First-principles data

Within r2SCAN+D4, SiH2F2·H2O in P2_1 is found to have a net spin moment of 0.00 μB/atom.

Within r2SCAN, Mn3Li2O4 in P-4 is found to have a ΔEf of -1.84 eV atom⁻¹.

Experimentally, KCu3S2 (C2/m) has a band gap of 1.46 eV (powder, UV-vis absorption). KCu3S2 in C2/m was studied in r2SCAN, where its calculated band gap equals 0.77 eV.

Within r2SCAN, Ga2Ni4FeMn in R-3m is found to have a crystallographic density Dx of 8.52 g/cm3, an E_hull (compound itself excluded from the hull) of 17 meV atom⁻¹, a cohesion energy of 4.33 eV atom⁻¹ and a DOS at EF of 0.65 per eV per atom.

Co2OF3 in Imma was studied in r2SCAN+U, where its V/N equals 11.1 Å^3/atom.

Within HSE06, HgCsCl3 in Pmm2 is found to have a ΔEf of -1.32 eV atom⁻¹.

When Si2H6S (Pbcn) is measured, the volume is 14.48 Å³/atom (diffraction). Within r2SCAN+D4, Si2H6S in I4_1md is found to have a V/N of 28.8 Å^3/atom.

LaP5 in P21/m was studied in r2SCAN, where its ΔEf equals -0.69 eV atom⁻¹.

In the lab, RbBr (rocksalt, Fm-3m) shows a band gap of 7.4 eV. CsCl-type rubidium bromide was studied in HSE06, where its calculated lowest direct bandgap equals 5.57 eV.

Li2NiSn in F-43m was studied in r2SCAN, where its V/N equals 14.4 Å^3/atom.

Within r2SCAN, Co3Si2O9H4 in P31m is found to have a calculated band gap of 1.50 eV.

Within PBE, Mo2TaGe3Si3 in P4/nmm is found to have a calculated band gap of 0.00 eV.

Within r2SCAN, ReBe20B2 in Fd-3m is found to have a shear modulus G of 152 GPa and a Young's modulus of 342 GPa.

Within r2SCAN, NiV3 in Pm-3n is found to have a crystallographic density Dx of 7.03 g/cm3, an E_hull (compound itself excluded from the hull) of -50 meV atom⁻¹, a cohesion energy of 4.84 eV atom⁻¹ and a DOS at EF of 0.97 per eV per atom.

Within PBE, GaRhLa in Pnma is found to have a V/N of 21.0 Å^3/atom.

Ba2As in P-3m1 was studied in r2SCAN+rVV10, where its crystallographic density Dx equals 3.66 g/cm3, its E_hull (compound itself excluded from the hull) equals 79 meV atom⁻¹, its cohesion energy equals 3.57 eV atom⁻¹ and its DOS at EF equals 0.51 per eV per atom.

Within r2SCAN+U+rVV10, MnSbF8 in Cmmm is found to have a V/N of 12.2 Å^3/atom.

Within r2SCAN, molybdenum ferrite in Imm2 is found to have a ΔEf of -1.64 eV atom⁻¹.

MnRb2Cl5 in Cmc2_1 was studied in r2SCAN+U+rVV10, where its ΔEf equals -1.81 eV atom⁻¹.

trinickel disulfide in P-42_1m was studied in r2SCAN (remark: the magnetic order is undecided), where its largest atom-resolved magnetic moment equals 0.19 μB, its saturation magnetic polarisation Js equals 0.05 T, its absolute value of the spin polarization at EF equals 8 % and its E(lowest non-FM order) − E(FM) equals 1 meV per magnetic atom.

Within r2SCAN+rVV10, ytterbium(II) iodide in Pnma is found to have a ΔEf of -1.61 eV atom⁻¹.

diopside (calcium magnesium metasilicate) in C2/c was studied in HSE06, where its calculated band gap equals 6.97 eV.

In experiments on FeBaO3 (perovskite type), the density is 6.303 g/cm³ (X-ray cell volume). FeBaO3 in C2/m was studied in r2SCAN, where its crystallographic density Dx equals 6.18 g/cm3, its E_hull (compound itself excluded from the hull) equals 11 meV atom⁻¹ and its cohesion energy equals 5.30 eV atom⁻¹.

Re5Th3Si5 in Amm2 was studied in r2SCAN, where its net spin moment equals 0.00 μB/atom.

CaLiF3 in Cmcm was studied in r2SCAN+rVV10, where its V/N equals 10.7 Å^3/atom.

Cr2Sr2CsF11 in I4/mmm was studied in r2SCAN+U, where its ΔEf equals -3.53 eV atom⁻¹.

akimotoite (magnesium metasilicate) was studied in r2SCAN+U, where its net spin moment equals 0.00 μB/atom.

When Cu4Ti3 (I4/mmm) is measured, the formation enthalpy is -68 kJ/mol, or -0.1 eV/atom (calorimetry). Within PBE, Cu4Ti3 in I4/mmm is found to have a ΔEf of -0.14 eV atom⁻¹.

Within r2SCAN, Lu2Se3 in Pnma is found to have a ΔEf of -2.01 eV atom⁻¹.

Within r2SCAN, MnPt3O6 in Cmmm is found to have a crystallographic density Dx of 10.72 g/cm3, an E_hull (compound itself excluded from the hull) of 63 meV atom⁻¹ and a cohesion energy of 4.67 eV atom⁻¹.

HoNaO2 in R3m was studied in r2SCAN, where its crystallographic density Dx equals 6.53 g/cm3 and its E_hull (compound itself excluded from the hull) equals 88 meV atom⁻¹.

Within PBE, NiSiP2 in P-1 is found to have a V/N of 15.2 Å^3/atom.